At the hybrid DFT (HSE06) level, CsRbKSb (F-43m, no. 216) (remark: doubtful) shows a direction-averaged hole mass mh (harmonic mean) of 0.854 m_e.
According to Stillinger-Weber (force field), CdZn5S4Se2 (P3m1, no. 156) has a lowest Γ-point phonon frequency excluding acoustic modes (imaginary reported as negative) of 39.56 cm-1.
According to DFT (r2SCAN), LiNi2P2 (I4/mmm) (+1.5% biaxial strain in the (001) plane) has an out-of-plane strain normal to (001) of -1.087 %.
According to BEEF-vdW, NbAu2 (P6/mmm, no. 191) has a cell volume per atom of 17.9 Å³ per atom. Experiment gives NbAu2 (P6/mmm) a volume of 16.69 Å³/atom (diffraction).